Simulation summary

Sn2SSe (Pmm2, no. 25) / DFT (PBEsol) / cell parameter a: 4.131 Å / b-axis length: 5.859 Å / c: 4.169 Å / density: 5.735 g/cm³ / nearest-neighbor distance averaged over all atoms: 2.850 Å
Rh3Co7 (P3m1, no. 156), (0001) plane strained biaxially by -2% / DFT (PBEsol) / ε⊥ (normal to the (0001) plane): 1.233 %
GeSi5N8 (I-4, no. 82) / PW91 / computed minimum direct energy gap: 3.855 eV
Ti2IrNiSi2 (Pmn2_1, no. 31), (100) plane strained biaxially by +3% / r2SCAN meta-GGA / cell parameter a: 3.617 Å / b-axis length: 6.405 Å / c: 7.344 Å / density: 7.863 g/cm³ / nearest-neighbor distance averaged over all atoms: 2.448 Å / min. Ir–1NN distance: 2.353 Å
PtPdAu2 (P2/m), +1% uniaxial strain along [001] / DFT (PBE) / atomic volume: 16.7 Å³ per atom
TaNbP2 (Imm2, no. 44) / r2SCAN meta-GGA / formation energy from the elements: -1.04 eV per atom
Pb3SnO (Pm-3m, no. 221) / MACE-MPA-0 (machine-learned potential) / formation energy from the elements: -0.37 eV per atom
Ca8Mn3Rh2 (P4mm, no. 99) / DFT (PBE) / computed band gap on the k-point mesh, which may exceed the true gap (0 if below 0.1 eV): 0.00 eV
CrTiNbN3 (P3m1, no. 156), (0001) plane strained biaxially by -3% / DFT (PBEsol) / electronic DOS in a window of about ±0.2 eV centered on the Fermi energy: 0.464 states/eV per atom / degree of spin polarisation around EF: 9.00 % / largest single-site spin moment (m_max): 2.194 μ_B / E(ε) − E(0): 28.38 meV atom⁻¹ / direction-averaged in-plane stress σip (positive for tension): -15.88 GPa
SnSi5Ge6 (P3m1, no. 156), (0001) plane strained biaxially by +1.5% / r2SCAN meta-GGA / E(ε) − E(0): 5.610 meV atom⁻¹ / direction-averaged in-plane stress σip (positive for tension): 2.620 GPa
Fe3Co2Pd (P4/mmm, no. 123), cell parameters taken from Fe3Co2Ni / DFT (PBEsol) / magnetization M: 2.00 Bohr magnetons per atom
AlSc2InN4 (I4/mmm, no. 139) / DFT (PBEsol) / effective mass of electrons: 0.28 m_e
CoPtNi2 (R-3m) / PET-OMat-S (machine-learned potential) / formation energy from the elements: 0.01 eV per atom
Cd2ZnS2Se (P3m1, no. 156) / GW (G0W0@PBE) / computed minimum direct energy gap: 1.187 eV
Hf3ZrSe7Te, sheet, +4.8% biaxial strain in its plane / DFT (PBE) / computed minimum direct energy gap: 0.566 eV
fluorite TiO2 (Fm-3m) / DFT (PBE) / atomic volume: 9.4 Å³ per atom [observed: TiO2 (P42/mnm): volume = 10.39 Å³/atom (diffraction)]
W3MoS8 (P-6m2, no. 187), (0001) plane strained biaxially by +4.5% / DFT-LDA (remark: doubtful: the gap is so narrow that the bands may be crossed or inverted) / computed minimum direct energy gap: 1.087 eV [observed: Mo0.25W0.75S2 (alloy, P63/mmc): band gap = 2.27 eV (1 layer, 300 K, scanning tunnelling spectroscopy)]
Zn2Ta2O7 (Fd-3m, no. 227) / DFT (PBE) / lowest zone-center optical phonon frequency (negative if imaginary): -119.5 cm^-1 / direction-averaged optical dielectric constant: 5.999 / mean long-wavelength refractive index: 2.449 / extraordinary minus ordinary refractive index: 0.000
SiSn (Imm2, no. 44), (001) plane strained biaxially by +1.2% / PW91 / computed VBM–CBM gap: 0.00 eV
In2TaVO8 (Amm2, no. 38), [010] axis strained uniaxially by -2.4% / MACE-MPA-0 (machine-learned potential) / E(ε) − E(0): 3.081 meV atom⁻¹ / longitudinal stress in uniaxial tension (+) or compression (−): -2.682 GPa
β-Zr2N2S, [1-100] axis strained uniaxially by -3% / DFT-LDA / static k value: 21.9
KAgO (F-43m, no. 216) / DFT (PBE) / lowest zone-center optical phonon frequency (negative if imaginary): 63.52 cm^-1
Bi2InSbTe6 (R3m, no. 160) / PBE+D3(BJ) (remark: doubtful) / electronic DOS in a window of about ±0.2 eV centered on the Fermi energy: 0.060 states/eV per atom
Pt4Pd (R-3m, no. 166) / WC / computed VBM–CBM gap: 0.00 eV